RhMg<sub>2</sub>Sr (space group R3m), Ca incorporated on the Mg sublattice (Ca<sub>Mg</sub>) (site 1 of 2), substituted fraction x = 1/16 | DFT (r2SCAN) | DOS within ~0.4 eV of E<sub>F</sub>: 0.477 states/eV per atom
SnMnS<sub>4</sub> (space group P2/m), two-dimensional (2D) nanosheet, thickness 1 layer | DFT (LDA) | DOS within ~0.2 eV of E<sub>F</sub>: 0.228 states/eV per atom | spin polarisation of the electronic states near the Fermi level: 5.24 % | maximum spin magnetic moment on a single atom: 2.829 μ_B
SnMgGe<sub>2</sub>O<sub>6</sub> (space group R3), Ga incorporated on the Ge sublattice (Ga<sub>Ge</sub>) (site 2 of 2), substituted fraction x = 1/8 | WC (remark: doubtful: it includes the strain energy of another functional's geometry) | substitution energy E<sub>sub</sub>: -0.73 eV
Mg<sub>5</sub>SrSe<sub>6</sub> (space group C2/m) | hybrid DFT (HSE06) | a: 6.869 angstrom | length of lattice vector b: 11.92 angstrom | unit-cell parameter c: 6.858 angstrom | crystal density: 4.285 g/cm^3 | avg. NN distance r<sub>NN</sub>: 2.691 angstrom | angle β between the conventional lattice vectors a and c: 109.5 deg
ZnCu<sub>2</sub>PdY<sub>4</sub> (space group R-3m) | SevenNet-l3i5 (machine-learned potential) | isotropic shear modulus μ (Hill approximation): 20.81 GPa | Young's modulus (Voigt–Reuss–Hill average): 56.78 GPa | c<sub>11</sub>: 96.38 GPa | c<sub>12</sub>: 55.81 GPa | c<sub>13</sub>: 55.52 GPa | c<sub>33</sub>: 100.1 GPa
3R-InAgO<sub>2</sub>, Au incorporated on the In sublattice (Au<sub>In</sub>), substituted fraction x = 1/7 | DFT (PBEsol) | total magnetic moment per cell: 1.926 μ_B | maximum spin magnetic moment on a single atom: 0.759 μ_B
NbLa<sub>3</sub>O<sub>7</sub> (space group Cmcm), Ir incorporated on the Nb sublattice (Ir<sub>Nb</sub>), substituted fraction x = 1/4 | DFT (PBEsol) | substitution energy E<sub>sub</sub>: 7.59 eV
rock-salt PuP | DFT (r2SCAN) | magnetic moment: 2.50 μ_B/atom [measured: saturation moment per atom 0.21 μB (NaCl type, magnetization)]
CuBiS2 (space group Fdd2), (100) surface, 7.6 Å film | HSEsol | calculated band gap: 1.93 eV [measured: bulk CuBiS2 (Pnma): band gap 1.65 eV (approximate value)]
Al<sub>10</sub>CuAgMo<sub>4</sub> (space group Pmmm), neutral O in an interstitial position (O<sub>i</sub>), 32 atoms per supercell, pure elements as reference | DFT (r2SCAN) (remark: doubtful) | formation energy E<sub>f</sub>: -1.57 eV
AlIn<sub>4</sub>P<sub>5</sub> (space group I-4m2), (100) face, film thickness 4.1 Å | hybrid DFT (HSE06) | CBM depth below vacuum: 3.36 eV
AlGa<sub>2</sub>ScN<sub>4</sub> (space group P-4m2), neutral Sc-on-Al antisite defect (Sc<sub>Al</sub>), 32 atoms per supercell, pure elements as reference | PET-OMat-S (machine-learned potential) | formation energy E<sub>f</sub>: 0.09 eV
CoLaBN (space group P4/nmm), Al incorporated on the B sublattice (Al<sub>B</sub>), substituted fraction x = 1/8 | AM05 (remark: doubtful: it includes the strain energy of another functional's geometry) | substitution energy E<sub>sub</sub>: 1.35 eV
InAg<sub>2</sub>Zr (space group Fm-3m), neutral In vacancy (V<sub>In</sub>), supercell of 32 atoms | r2SCAN+SOC | DOS within ~0.4 eV of E<sub>F</sub>: 0.369 states/eV per atom
Ti<sub>4</sub>GeC<sub>2</sub>Bi (space group P-6m2), (11-20) face, film thickness 4.7 Å | DFT (r2SCAN) | γ<sub>surf</sub>: 1.83 J/m^2
PdFeP (space group P4/nmm), (100) face, film thickness 7.2 Å | DFT (PBEsol) | magnetic moment: 0.26 μ_B/atom
Al<sub>3</sub>GaIn<sub>3</sub>N<sub>7</sub> (space group R3m), S incorporated on the N sublattice (S<sub>N</sub>) (site 3 of 7), substituted fraction x = 1/21 | r2SCAN+D4 | calculated largest E<sub>g</sub> near the Fermi energy: 0.626 eV | calculated gap between the highest occupied and lowest unoccupied levels: 0.000 eV
AgPdCa<sub>4</sub> (space group P4/mcc), Pt incorporated on the Pd sublattice (Pt<sub>Pd</sub>), substituted fraction x = 1/4 | DFT (r2SCAN) | DOS within ~0.4 eV of E<sub>F</sub>: 0.626 states/eV per atom
Tl<sub>2</sub>KBr<sub>3</sub> (space group Immm) | r2SCAN+SOC | m<sub>h</sub>* (harmonic average over directions): 0.715 m₀
ZrCaO<sub>3</sub> (space group Cmcm) | SevenNet-l3i5 (machine-learned potential) | B<sub>0</sub>: 129 GPa [measured: ZrCaO3 (Pnma): bulk modulus 154 GPa (high-pressure diffraction)]
CdSeO<sub>4</sub> (space group Pmn2<sub>1</sub>), (100) face, film thickness 9.9 Å | DFT (r2SCAN) | CBM depth below vacuum: 5.43 eV
γ-Ti3O5 (space group C2/c), Ca substituting for Ti (site 2 of 2), 1 in 12 | DFT (PBEsol) | DOS within ~0.4 eV of E<sub>F</sub>: 0.634 states/eV per atom
Al<sub>3</sub>Ga<sub>5</sub>As<sub>7</sub>Sb (space group Pm), Be incorporated on the Al sublattice (Be<sub>Al</sub>) (site 1 of 3), substituted fraction x = 1/6 | MS-PBEl (remark: doubtful: it includes the strain energy of another functional's geometry) | substitution energy E<sub>sub</sub>: 0.98 eV
W<sub>2</sub>Si (space group I4/mcm) | DFT (PBEsol) | DOS within ~0.4 eV of E<sub>F</sub>: 0.586 states/eV per atom